{"compound": "TiTaVO6", "space_group": "I4_1md, #109", "method": "r2SCAN+U", "magnetisation μ0M [T]": 0.00, "energy gain of the FM state over the most stable alternative spin configuration [meV per magnetic atom]": -1}
{"compound": "lithium aluminium oxide (LiAlO2)", "space_group": "Ia-3d, #230", "method": "r2SCAN", "volume [Å³/atom]": 12.2, "experimental value": "LiAlO2 (P41212): volume = 10.43 Å³/atom (345 K, diffraction)"}
{"compound": "BaAg2Se2(010) slab", "space_group": "Pnma, #62", "method": "r2SCAN+rVV10", "ionization energy [eV]": 4.74}
{"compound": "LiZr4S7", "space_group": "R3m, #160", "method": "r2SCAN+rVV10", "net magnetic moment μ [μ_B/atom]": 0.00}
{"compound": "ordered Cd0.5Zn0.5As2", "space_group": "P2_1/c, #14", "method": "r2SCAN", "shear modulus G [GPa]": 27, "modulus of elasticity [GPa]": 70}
{"compound": "NiAs-type magnesium telluride(10-12) slab", "method": "r2SCAN", "surface energy σ [J m⁻²]": 0.42}
{"compound": "BiTe2S", "space_group": "Cmcm, #63", "method": "r2SCAN+rVV10", "volume [Å³/atom]": 27.9}
{"compound": "ScNi2Ge", "space_group": "Fm-3m, #225", "method": "r2SCAN", "enthalpy of formation [eV atom⁻¹]": -0.54}
{"compound": "AgCu3O2", "space_group": "Cmce, #64", "method": "r2SCAN+U", "net magnetic moment μ [μ_B/atom]": 0.00}
{"compound": "Co3Ga3O8", "space_group": "P4_332, #212", "method": "r2SCAN", "enthalpy of formation [eV atom⁻¹]": -1.72}
{"compound": "In2B3Se3(010) slab", "space_group": "P-1, #2", "method": "r2SCAN", "ionization energy [eV]": 5.20}
{"compound": "Sc2NbB5(010) slab", "space_group": "Cmcm, #63", "method": "r2SCAN", "work function Φ [eV]": 3.15}